HSE06 hybrid DFT gives the (11-20) surface of Li3AcBi2 (space group P-3m1) (7.1 Å film) a calculated E_gap of 0.8 eV.
HSE06 hybrid DFT predicts that the (010) surface of Ga2Al2NP3 (space group Cm) (9.1 Å film) has a calculated E_g^dir of 1.845 eV.
r2SCAN+D4 gives a (100) slab of CdZnSSe (space group Pmn2_1, #31) (t_film = 8.1 Å) a calculated E_gap of 2.4 eV. Experimentally, Cd0.5Zn0.5S0.5Se0.5 (wurtzite, P63mc) has a band gap of 2.43 eV (film, 300 K, optical transmission).
PET-OMat-S (machine-learned potential) predicts that an Au-on-Rh substitution (4-fold site) in La2Rh3PtP4 (space group C222, #21) (site fraction 1/9) has a ΔE_sub of 0.7 eV.
r2SCAN+D3(BJ)-ATM predicts that the (010) surface of Sc3NO3 (space group P21/m) (4.7 Å film) has a γ_surf of 2.1 J/m^2.
r2SCAN meta-GGA predicts that YAlNb2O8 (space group C2) (remark: doubtful: the cell and its end members may not have kept one structure) has a mixing enthalpy with respect to C2/c YNbO4 and C2/c AlNbO4 of 81.78 meV per atom.
optB88-vdW gives a Sb-on-Sn substitution (8-fold site) in BaPtSn3 (space group I4mm, #107) (site fraction 1/15) (remark: doubtful: it includes the strain energy of another functional's geometry) a ΔE_sub of 0.1 eV.
HSE06 hybrid DFT predicts that Ti4V2C3N3 (space group P3m1, #156) has an enthalpy of formation of -1.3 eV atom⁻¹.
r2SCAN meta-GGA predicts that a (11-20) slab of MgNi4P2 (space group R-3m, #166) (t_film = 3.8 Å) has a DOS within ~0.2 eV of E_F of 0.549 states/eV per atom.
PET-MAD-S 1.6 (machine-learned potential) gives Cu10Sn5Te13I2 (space group P1, #1) (dopants far apart) a defect–defect interaction energy (negative if attractive) of -0.029 eV.
rev-vdW-DF2 gives the (11-20) surface of Sr2AuN (space group R-3m) (7.6 Å film) a γ_surf of 0.8 J/m^2.
MACE-MPA-0 (machine-learned potential) gives MnZn4Ga8 (space group Immm, #71) a Θ_D (elastic) of 216.4 K.
mBEEF gives the (11-20) surface of ScAgTe2 (space group R3m) (8.4 Å film) an ionisation energy of 5.6 eV.
HSE06 hybrid DFT predicts that a (110) slab of TiAu3Zn2 (space group P4/mmm, #123) (t_film = 6.5 Å) has a vacuum work function of 4.5 eV.
r2SCAN meta-GGA gives W substituting for Co in V3Co (space group Pm-3n) (1 in 8) a DOS within ~0.4 eV of E_F of 0.875 states/eV per atom.
r2SCAN meta-GGA gives a S-on-N substitution in nickel nitride (space group P6_322, #182) (with 25% sulfur) an a of 4.693 Å, a unit cell dimension c of 4.286 Å, a mean dopant-site bond length (CN = 6) of 2.092 Å and a change in cell volume per atom of 6.460 %.
HSE06 hybrid DFT predicts that P substituting for C (site 1 of 2) in Zr4NiC3 (space group P63/mmc) (1 in 18) has a ΔE_sub of 0.1 eV.
rev-vdW-DF2 gives SnGeS3 (space group P2_1/c, #14) an average volume per atom of 24 Å³/atom. Experiment gives SnGeS3 (P21/c) a volume of 24.47 Å³/atom (diffraction).
PBEsol+DMFT gives Rb2MnSe2 (space group Ibam) (remark: not the ground state) a maximum long-time d-shell magnetic moment in the paramagnetic phase of 4.783 μ_B and a highest instantaneous on-site magnetic moment of the d electrons of 4.806 μ_B.
r2SCAN meta-GGA predicts that a neutral Ni-on-Pt antisite in WPtNi2 (space group I-4m2, #119) (36 atoms per supercell) has a mean outward relaxation of the nearest neighbours around the defect of -0.052 Å and a largest atomic shift in the host crystal of 0.064 Å.
HSE06 hybrid DFT predicts that a (100) slab of Ag4Al3 (space group Immm, #71) (t_film = 4.6 Å) has a vacuum work function of 4.3 eV.
r2SCAN meta-GGA predicts that Cd substituting for Pt in PtIn2 (space group Fm-3m) (1 in 8) has a ΔE_sub of 2.0 eV.
GGA-PBEsol gives a neutral Al monovacancy (site 2 of 3) in ordered Sc0.5Al0.5N (space group P4mm, #99) (48 atoms per supercell) a largest on-site spin moment of 0.217 μ_B.
DFT-LDA predicts that Hf3Ta4NbC8 (space group Cm, #8) has a DOS within ~0.4 eV of E_F of 0.286 states/eV per atom.